- Sn4Si9C (space group Cm, #8), +1.6% [001] uniaxial strain: AM05 volume 22 Å³ per atom
- C4H6AuF6N2P (space group Pa-3, #205), +1% [110] uniaxial strain: rVV10 volume 11 Å³ per atom [measured: unstrained C4H6AuF6N2P (Pa-3): volume = 11.80 Å³/atom (90 K, diffraction)]
- CuGeF6 (space group P-1, #2): SevenNet-l3i5 (machine-learned potential) volume 13 Å³ per atom
- monoclinic NbTe2 (space group C2/m, #12), +1.5% [010] uniaxial strain: SevenNet-l3i5 (machine-learned potential) volume 29 Å³ per atom [measured: unstrained NbTe2 (C2/m): volume = 26.20 Å³/atom (diffraction)]
- ordered In0.8Ga0.2Sb (space group I-4, #82): DFT (PBEsol) volume 33 Å³ per atom
- CuPtNi2Al2 (space group Amm2): r2SCAN+rVV10 volume 12 Å³ per atom
- C28H30O2S2 (space group P-1, #2), at 2 gigapascals: r2SCAN+D3(BJ) (remark: doubtful: the cell isn't fully relaxed) volume 8 Å³ per atom [measured: C28H30O2S2 (P-1) at ambient pressure: volume = 9.95 Å³/atom (293 K, diffraction)]
- Al4N2PAs (space group R3m, #160), ε_biax = +3.6% in the (11-20) plane: PET-OMat-S (machine-learned potential) volume 16 Å³ per atom
- Ag2SrGeS4 (space group Pmn21, #31), ε_biax = +3% in the (100) plane: HSE06 hybrid DFT volume 25 Å³ per atom
- Ti2MnPt2CuMg2 (space group P-4m2): HSE06 hybrid DFT volume 15 Å³ per atom
- NiLaSi (space group I41md, #109): r2SCAN meta-GGA volume 20 Å³ per atom
- C12H10Cl2HgN2O4 (space group P-1, #2): HSE06+D3(BJ) volume 11 Å³ per atom [measured: volume = 11.63 Å³/atom (298 K, diffraction)]
- Bi2CuU (space group P4/nmm, #129): DFT (PBEsol) (remark: not the ground state) volume 23 Å³ per atom
- Pt3Pd2Co4Fe (space group Pmm2, #25), at 5 gigapascals: SevenNet-l3i5 (machine-learned potential) volume 13 Å³ per atom
- PtZr2S6 (space group P-31m, #162), ε_biax = +2% in the (0001) plane: DFT-LDA volume 21 Å³ per atom
- SnCa4GeSe6 (space group C2/m, #12): HSE06 hybrid DFT volume 26 Å³ per atom
- PbMo3Nb3Ge (space group R3, #146), +3% [0001] uniaxial strain: r2SCAN meta-GGA volume 17 Å³ per atom
- C7H6ClN3O4S2 (space group P1): HSE06+D3 volume 11 Å³ per atom [measured: volume = 11.34 Å³/atom (130 K, diffraction)]
- PtPd (space group Pmmn): DFT (PBEsol) volume 15 Å³ per atom
- Mo4Nb2Ta (space group R3m, #160): HSE06 hybrid DFT volume 17 Å³ per atom
- WMoPt2 (space group P4/mmm): SevenNet-l3i5 (machine-learned potential) volume 16 Å³ per atom
- VLiSe2 (space group P-3m1, #164), at 4 gigapascals: DFT (PBEsol) volume 17 Å³ per atom
- SnTe (space group Pm-3m, #221), at 2 gigapascals: HSE06 hybrid DFT volume 27 Å³ per atom [measured: SnTe (Fm-3m) at ambient pressure: volume = 31.45 Å³/atom (diffraction)]
- Al2CuNiCo (space group P3m1, #156), at 3 gigapascals: PET-OMat-S (machine-learned potential) volume 13 Å³ per atom
- Mo2Cr2C3 (space group C2/m): SevenNet-l3i5 (machine-learned potential) volume 11 Å³ per atom
- NbSb6O12 (space group R-3): SevenNet-l3i5 (machine-learned potential) volume 17 Å³ per atom
- NiRbCsI5 (space group Imm2, #44): PET-OMat-S (machine-learned potential) volume 46 Å³ per atom
- C14N2H6SeS (space group P1, #1): r2SCAN+D3(BJ) volume 11 Å³ per atom
- NbTa2B6 (space group R-3m, #166): rMS-RPBEl volume 9 Å³ per atom
- NbAs (space group I41md, #109), -1.5% [110] uniaxial strain: HSEsol volume 17 Å³ per atom [measured: unstrained NbAs (I41md): volume = 17.39 Å³/atom (diffraction)]
- Ru2MoNb3 (space group P4/mmm, #123): DFT (PBEsol) volume 16 Å³ per atom
- InGa2Ag3SeS5 (space group P1, #1): HSE06 hybrid DFT volume 23 Å³ per atom